Calculated properties

Al2TeSe (Ima2) by PET-MAD-S 1.6 (machine-learned potential) (remark: doubtful: it relaxed to a cell whose proportions differ from the given one's by over 8%) => ΔEf -0.34 eV atom⁻¹
Ca2CdO3 (Immm) by MACE-MPA-0 (machine-learned potential) (remark: without LO-TO splitting) => highest phonon wavenumber at q = 0 (without LO–TO splitting) 394 cm-1
Ga₂Se₂Te (I4₁md), +0.75% (001) biaxial strain by r2SCAN+D3(BJ) (remark: doubtful) => mh* (harmonic average over directions) 0.524 mₑ
Si₅CSn₄ (R3m), +0.5% (112̄0) biaxial strain by DFT-PBEsol => volume 23.4 A^3/atom
LaYSn2Sb2O12 (P31m), +2.25% biaxial strain in the (0001) plane by TPSS (remark: doubtful) => mh* (harmonic average over directions) 3.804 mₑ
Au2MnF6 (C2/m) by DFT-PBEsol (remark: without LO-TO splitting) => highest phonon wavenumber at q = 0 (without LO–TO splitting) 671 cm-1
L12 Ag₃In, under uniaxial strain of +1.2% in the [111] direction by DFT (LDA) => electronic density of states near the Fermi level (within about 0.2 eV) 0.302 states/eV per atom, average Fermi velocity 12.28 10⁵ m/s, strain energy per atom 1.103 meV atom⁻¹, tension-positive uniaxial stress 1.694 GPa
Ag₆BiAsO₈ (R3) by DFT (r2SCAN) => length of lattice vector a 8.226 Å, unit cell dimension c 11.74 Å, ρ 7.671 g/cc, mean nearest-neighbour distance 2.020 Å
HfVS₄ (C2/m), in the HfSnS₄ lattice by PBEsol+DMFT => largest long-lived d-shell local moment in the paramagnetic state 1.109 μB, max. instantaneous d moment 1.916 μB, QP mass enhancement 2.091
Y6TaO12 (R-3) by DFT (r2SCAN) => electronic density of states near the Fermi level (within about 0.4 eV) 0.534 states/eV per atom
ordered Al₀.₅Ga₀.₅Te (P4/nmm), -1% (001) biaxial strain by DFT-PBEsol => strain energy per atom 2.240 meV atom⁻¹, direction-averaged in-plane stress σip (positive for tension) -1.480 GPa
C₄H₅N₃O₂ (P1) by HSE06+D3 => volume 9.6 A^3/atom; vs measured: volume = 9.69 Å³/atom (105 K, diffraction)